DFT results

In experiments on CaSnN2 (R-3m), the band gap is 2.3 eV (UV-vis diffuse reflectance). Calculations on CaSnN2 [I-42d, tetragonal] with RS-DDH yield a calculated direct band gap of 2.473 eV. With rSCAN, we obtain for SrCaYAgSe4 [P2/m, monoclinic] (biaxially strained by +1.6% in the (001) plane, cell otherwise fixed) a calculated direct band gap of 1.768 eV. With LDA, we obtain for ordered Mg0.25Zn0.25Cd0.5Te [Cm, monoclinic] (+1.5% biaxial strain parallel to (010)) a calculated direct band gap of 1.015 eV. Calculations on ordered Sc2Te1.75S1.25 [C2, monoclinic] with BEEF-vdW yield a calculated direct band gap of 0.398 eV. Calculations on Bi2VSbO8 [I-4, tetragonal] (at a pressure of 5 GPa) with DD-r²SCANH yield a calculated direct band gap of 3.798 eV. Calculations on K2SrSnTe4 [I-42m, tetragonal] (-1.5% uniaxial deformation along [100]) with HSE yield a calculated direct band gap of 1.698 eV. With HSE, we obtain for Sc2InN3 [C2/m] a calculated direct band gap of 2.144 eV. With mBEEF, we obtain for NaLiPdF6 [P312, trigonal] a calculated direct band gap of 2.939 eV. When ScVO4 (I41/amd) is measured, the optical gap is 3.49 eV (77 K, lowest band of the luminescence excitation spectrum). Calculations on scheelite-type ScVO4 [I41/a, tetragonal] with DD-r²SCANH yield a calculated direct band gap of 4.384 eV. Calculations on Al2BP2As [P3m1] (-1% biaxial strain in the (10-10) plane) with rMS-RPBEl yield a calculated direct band gap of 1.466 eV. With LDA, we obtain for MnAlSn [I4mm] a calculated direct band gap of 0.416 eV. Calculations on ordered Mg0.4Cd0.6S [R3m, rhombohedral] with HSE yield a calculated direct band gap of 2.696 eV. With mBJ, we obtain for AlBN2 [R3m, rhombohedral] a calculated direct band gap of 5.336 eV. Measurements on WS2 (P63/mmc) at ambient pressure find a smallest direct gap of 1.97 eV (spectroscopic ellipsometry). With r²SCAN+rVV10, we obtain for 2H-WS2 (at a pressure of 4 GPa) a calculated direct band gap of 1.983 eV. Calculations on ordered Mg0.4Cd0.6Se0.4Te0.6 [Imm2, orthorhombic] (at a pressure of 8 GPa) with HSE yield a calculated direct band gap of 2.340 eV. Calculations on Zn3NF3 [Pm-3m] with vdW-DF3-opt2 yield a calculated direct band gap of 2.763 eV.